First-principles data

Formula	Symmetry	Method	Result	experiment
La3Rh9Sn3Si2 (lanthanum rhodium tin silicide)	P-62m	r2SCAN meta-GGA	450 nm reflectance 45 %; 550 nm reflectance 50 %; 633 nm reflectance 52 %; 650 nm reflectance 53 %	-
TlCuRhBr6	C2	r²SCAN+rVV10	m* of holes at 14° from the c-axis 3.3 m_e; m* of holes at 14° from the normal to (100) 8.1 m_e; effective hole mass parallel to b 8.3 m_e	-
C8H10O3	P2_1	r²SCAN+rVV10	cell volume per atom 8.5 Å³ per atom	volume = 9.18 Å³/atom (200 K, diffraction)
Rb2HgZnF6 (rubidium mercury zinc fluoride)	Fm-3m	r2SCAN meta-GGA	E_f -2.50 eV/atom	-